Computed values

According to PET-OMAD-S (machine-learned potential), ordered Ga0.25Al0.75N in P-43m has a volume of 10.7 Å³ per atom.

According to DFT (PBE), Mg2ZnS3 in P-3m1 has a volume of 17.4 Å³ per atom.

According to PET-MAD-S 1.6 (machine-learned potential), BNi6Si2 in P-62m (uniaxially strained by -0.8% along [0001]) has a volume of 10.0 Å³ per atom. Measurements on unstrained BNi6Si2 (P-62m) find a volume of 10.38 Å³/atom (diffraction).

At the DFT-LDA level, wurtzite cadmium sulphide in P63mc shows a computed smallest direct gap of 1.223 eV. Measurements on CdS (P63mc) find a band gap of 2.4 eV (greenockite).

According to rev-vdW-DF2, ordered GeS0.25Se0.5Te0.25 in Pm (under +3.38% shear between [100] and [010]) (remark: doubtful) has a mean electron mass of 0.22 electron masses.

At the DFT (PBEsol) level, Co3Cu4Ni in C2 shows a net moment of 0.63 μB per atom.

According to RPBE, perovskite rubidium manganese fluoride in Pm-3m has a net moment of 0.00 μB per atom.

According to PET-OMAD-S+D3(BJ) (machine-learned potential), Br3Cl3Cs2Te in R3m has a shear modulus (Hill average) of 8.55 GPa, a Young's modulus (Hill average) of 21.78 GPa, an elastic constant C11 of 28.68 GPa, an elastic constant C12 of 10.04 GPa, an elastic constant C13 of 8.96 GPa and an elastic constant C33 of 31.62 GPa.